First-principles data

compound & space group & case & theory & result & measured \\
\hline
BCT-zinc oxide & - & - & r²SCAN & lattice constant a 5.513 Å; lattice constant c 3.249 Å; density 5.474 g/cm³; mean distance to the nearest neighbour 1.939 Å & ZnO (zincite, P63mc): density 5.606 g/cm³ \\
Zn3PI3 & Pm & -2.4% uniaxial strain along [100] & r²SCAN & calculated band gap 2.52 eV & - \\
HfTaN & Cmmm & with the lattice vectors of HfZrN & optB86b-vdW & density of states within about 0.2 eV of the Fermi level 0.553 states/eV per atom & - \\
LaCdAsO & P4/nmm & - & HSE06 & density 6.837 g/cm³; mean distance to the nearest neighbour 2.580 Å; lattice constant a 4.227 Å; lattice constant c 9.303 Å; mean distance from the Cd site to its 8 nearest neighbours 2.873 Å & c = 9.23 Å \\
Ni2AuSn & Cmcm & - & HSE06 & density of states within about 0.2 eV of the Fermi level 0.366 states/eV per atom & - \\
TiZn2Ge & C2/m & - & HSE06 & density of states within about 0.4 eV of the Fermi level 0.265 states/eV per atom; highest zone-centre vibration of the computed cell 288.4 cm⁻¹ & - \\
YCo2Ni2Sn & Cmmm & - & PBEsol+SOC & net magnetic moment 0.38 μB per atom & - \\
RbBrF2 & R-3m & -0.75% biaxial strain parallel to (0001) & GGA-PBEsol & energy relative to the unstrained cell 0.168 meV/atom; mean in-plane stress, positive in tension -0.134 GPa & - \\
MnNiPdO6 & P312 & - & GGA-PBEsol & hole mass (harmonic mean over directions) 3.100 m_e; largest spin moment on one atom 2.843 μB & - \\
MnAl (manganese aluminum) & Pm-3m & -1.6% biaxial strain parallel to (110) & HSE06 & volume 14.5 Å³ per atom & - \\
Li7O2Cl3 & I4/mmm & - & r²SCAN & volume 12.4 Å³ per atom & - \\
Zr2SiAsTe2 & P-4m2 & - & rVV10 & formation energy -0.76 eV per atom & - \\
RbNaMg2Sb2 & P4mm & - & GGA-PBEsol & mean electron effective mass 0.13 electron masses & - \\
Hg3NI3 & Pm & - & HISS+SOC & calculated smallest direct gap 1.035 eV & - \\
Ag2Zn & Fmmm & - & HSE06 & lowest optical phonon at the zone centre (negative if imaginary) 92.72 cm⁻¹ & - \\
ordered Ba0.5Ca0.5S & R-3m & -0.8% biaxial strain parallel to (0001) & LAK & calculated band gap 2.74 eV & - \\
Y2Rh4Ga3BC2 & Amm2 & - & PET-MAD-S 1.6 (machine-learned potential) & formation energy -0.36 eV per atom & - \\
TaRhAu2 & P4/mmm & - & GGA-PBEsol & volume 16.1 Å³ per atom & - \\
L10 AgPd & P4/mmm & 1 + 1 superlattice & r²SCAN & density 11.12 g/cm³; mean distance to the nearest neighbour 2.816 Å; lattice constant a 2.816 Å; lattice constant c 4.034 Å; mean distance from Ag to its 12 nearest neighbours 2.828 Å; mean distance from Pd to its 12 nearest neighbours 2.828 Å & - \\
Ti3VC2Ga2 & P3m1 & - & GGA-PBEsol & formation energy -0.78 eV per atom & - \\
ordered Cd0.75Zn0.25S & P-4m2 & - & r²SCAN & lowest optical phonon at the zone centre (negative if imaginary) 46.44 cm⁻¹; mean lattice thermal conductivity at 300 K 9.549 W/(m K); lattice thermal conductivity across the c axis at 300 K 10.07 W/(m K); lattice thermal conductivity along the c axis at 300 K 8.499 W/(m K); mean lattice thermal conductivity at 300 K with a single isotope of each element 9.935 W/(m K) & - \\
CuAuZnGeS4 & I-4 & - & HSE06 & formation energy -0.44 eV per atom & - \\
BeZnSe2 & P-4m2 & - & HSE06 & calculated smallest direct gap 3.521 eV & - \\
In6NP2As3 & P3m1 & - & GGA-PBEsol & elastic constant C44 24.54 GPa; Poisson's ratio (Hill average) 0.320; Vickers hardness (empirical estimate) 3.964 GPa; longitudinal speed of sound in a polycrystal 4.254 km/s; transverse speed of sound in a polycrystal 2.189 km/s; elastic Debye temperature 249.6 K & - \\